| formula | symmetry | case | observed | theory | remark | result |
|---|---|---|---|---|---|---|
| A-type Y2O3 | P-3m1 | Bi substituting for Y, 1 in 12 | undoped Y2O3 (bixbyite, Ia-3): band gap 5.5 eV | DFT-HSE06 | - | calculated width of the largest electronic gap close to E_F 4.799 eV; calculated gap between the highest occupied and lowest unoccupied levels 4.799 eV |
| Zr2TiSnTe8 | P2/m | sheet, 2 layers | - | rVV10 | - | cleavage energy E_cl 0.45 J/m² |
| Zr4InGeN2(11-20) | P-6m2 | thickness t = 4.9 Å | - | r2SCAN+SOC | - | work function 3.29 eV |
| SrSnS2F | P4/nmm | - | - | DFT-PBEsol | - | density of states N(E) averaged over approximately E_F ± 0.2 eV 0.202 states/eV per atom |
| Na2LiBiO4 | Fmmm | - | - | DFT-r2SCAN | - | atomic volume 12.5 Å³/atom |
| Li2BaGeO4(100) | I-42m | thickness t = 10.8 Å | - | DFT-HSE06 | - | E_surf 0.76 J/m² |
| Hf3ZnO(110) | Cmcm | thickness t = 6.4 Å | - | r2SCAN+D3(BJ)-ATM | - | work function 3.57 eV |
| MnFe2Co3(010) | Cmmm | thickness t = 8.0 Å | - | DFT-HSE06 | - | calculated energy gap 0.00 eV |
| W3GeSi5 | - | thin (110)-oriented layer, ~9 Å thick, outermost Ge replaced by Pt | - | DFT-r2SCAN | - | work function 4.58 eV |
| HfNb2N(100) | P4/nmm | thickness t = 4.9 Å | - | DFT-HSE06 | - | work function 3.41 eV |
| SrMo6Se8 | R-3 | Te-on-Se substitution (3-fold site), site fraction 1/16 | - | DFT-r2SCAN | - | a 9.659 Å; unit cell dimension c 12.29 Å; ⟨d_NN⟩ (dopant site, 3-fold coordination) 2.673 Å; volume change per atom 1.316 % |
| PdNiSn2(11-20) | P-3m1 | thickness t = 8.0 Å | - | DFT-PBEsol | - | E_surf 1.31 J/m² |
| stannite Cu2CdSiTe4 | - | Sb-on-Cu substitution, site fraction 1/8 | - | DFT-r2SCAN | - | a 6.187 Å; unit cell dimension c 12.01 Å; ⟨d_NN⟩ (dopant site, 4-fold coordination) 2.968 Å; volume change per atom 2.597 % |
| Fr2Na3Br5(100) | C2/m | thickness t = 13.2 Å | - | r2SCAN+rVV10 | - | calculated E_g (direct) 4.252 eV |
| Ga2Sn4BiAs | I-4 | - | - | r2SCAN+SOC | - | E_f 0.00 eV atom⁻¹ |
| W4Ir5Zn | P4/mmm | neutral C in an interstitial position, 40-atom supercell | - | DFT-r2SCAN | - | maximum host-atom displacement 0.158 Å |
| Ba4GeBr4(010) | C2/m | thickness t = 9.5 Å | - | HISS+SOC | - | calculated energy gap 0.80 eV |
| Pd6Ga8Al | R-3 | - | - | MACE-MPA-0 (machine-learned potential) | - | B_0 104 GPa |
| LaNiAl4Ge2 | R-3m | - | - | DFT-PBEsol | - | density of states N(E) averaged over approximately E_F ± 0.4 eV 0.255 states/eV per atom |
| 1T-TiS2 | - | nanosheet, layer number N = 1 | - | PET-MAD-S 1.6 (machine-learned potential) | doubtful: it includes the strain energy of another functional's geometry | E_f -1.51 eV atom⁻¹ |
| Ba4CuAu3As4 | Imm2 | - | - | GAM | doubtful: it includes the strain energy of another functional's geometry | E_f -0.56 eV atom⁻¹ |
| LuSeO3Cl(010) | Pnma | thickness t = 10.2 Å | - | HISS | - | conduction band minimum below the vacuum level 2.23 eV |
| Pt3Cu2 | P-3m1 | (10-10) surface, 7.0 Å film | - | HISS | - | density of states N(E) averaged over approximately E_F ± 0.2 eV 0.458 states/eV per atom |
| GdPtSi | - | thin (110)-oriented layer, ~7 Å thick, outermost Pt replaced by Au | - | DFT-HSE06 | - | magnetic moment 2.46 μB/atom |